{"compound": "FeO3Ti", "space_group": "R3c", "system": "+1% biaxial strain in the (0001) plane", "method": "GGA-PBE", "ε_⊥ (normal to the (0001) plane) [%]": -0.927}
{"compound": "rutile germanium dioxide", "method": "TPSS", "frequency of the lowest Γ-point optical mode (negative values denote imaginary frequencies) [1/cm]": 140.9}
{"compound": "C5Hf5O2", "space_group": "C2/m", "system": "on the lattice of Hf5N5O2", "method": "GGA-PBE", "mean distance to the closest neighbouring atom [Å]": 1.944, "mean first-shell distance at the C site [Å]": 2.136}
{"compound": "Ge8S3Se2Te3", "space_group": "C2/m", "system": "at 3 GPa", "method": "r2SCAN meta-GGA", "distance from Te to its farthest first-shell neighbor [Å]": 2.933, "ΔV/V [%]": -7.745}
{"compound": "GeSiTa", "space_group": "I4mm", "system": "+1.5% biaxial strain in the (001) plane", "method": "PET-OMAD-S (machine-learned potential)", "ΔE vs. the undeformed cell [meV per atom]": 6.432, "average of the two in-plane principal stresses (tension taken as positive) [GPa]": 4.423}
{"compound": "lanthanum yttrium oxide", "space_group": "P3m1", "system": "on the lattice of LaScO3", "method": "GGA-PBE", "remark": "without LO-TO splitting", "maximum zone-center phonon frequency (no LO-TO splitting) [1/cm]": 504}
{"compound": "Ag2AuPd", "space_group": "Pmm2", "method": "EAM (force field)", "G_H [GPa]": 38.08, "Young's modulus (Voigt–Reuss–Hill average) [GPa]": 104.9, "VRH Poisson's ratio": 0.377, "aggregate compressional wave velocity V_P [km/s]": 3.817, "v_t (polycrystal) [km/s]": 1.697, "Debye characteristic temperature from elastic data [K]": 224.9}
{"compound": "ZrO2", "space_group": "Pca21", "method": "PBE0@PBE", "calculated smallest valence-to-conduction band gap at the same k-point [eV]": 6.792, "measured": "ZrO2 (monoclinic, P21/c): smallest direct gap = 5.3 eV (electron energy loss spectroscopy)"}